Task: estimate the PET-OMat-S (machine-learned potential) result for Mn2AlIn [P4/mmm, No. 123].
Answer: V/N 15.4 Å^3/atom

As measured, unstrained SmCo3B2 (P6/mmm) has a volume of 11.29 Å³/atom (diffraction).
Q: What does GGA-PBEsol give for SmCo3B2 [P6/mmm, No. 191] (uniaxial strain ε = -2.4% along [0001])?
A: The V/N is 10.6 Å^3/atom.

Task: estimate the GGA-PBEsol result for PuAu5 [P6/mmm, No. 191].
Answer: V/N 20.1 Å^3/atom

Q: What does GGA-PBEsol give for SnZrO3 [P4mm, No. 99] (uniaxial strain ε = -0.5% along [110])?
A: The V/N is 14.1 Å^3/atom.

Q: What does r2SCAN+rVV10 give for Si2CN4 [Aea2, No. 41] (uniaxial strain ε = -0.5% along [010])?
A: The V/N is 13.1 Å^3/atom.

Experimentally, C3H9ClSi (P21/m) has a volume of 11.72 Å³/atom (157 K, diffraction).
Q: What does HSE06+D3 give for C3H9ClSi [P21/m, No. 11] (remark: doubtful: two programs disagree under rVV10)?
A: The V/N is 11.2 Å^3/atom.

Q: What does TM give for Cd5Sn3 [P4/mmm, No. 123] (remark: doubtful: the cell isn't fully relaxed)?
A: The V/N is 23.0 Å^3/atom.

Q: What does r2SCAN meta-GGA give for Ru6Ag6CuNi3 [Fmm2]?
A: The V/N is 14.2 Å^3/atom.

Task: estimate the GGA-PBEsol result for MnFeCo6 [Cmmm, No. 65] (remark: doubtful).
Answer: V/N 10.3 Å^3/atom

Task: estimate the GGA-PBEsol result for LuZrNO2 [Imma, No. 74].
Answer: V/N 12.8 Å^3/atom

Task: estimate the r2SCAN meta-GGA result for MoMn3Te4 [P-43m, No. 215] (remark: doubtful).
Answer: V/N 29.5 Å^3/atom

Q: What does GGA-PBEsol give for Y2ScInN4 [Pmm2, No. 25]?
A: The V/N is 13.1 Å^3/atom.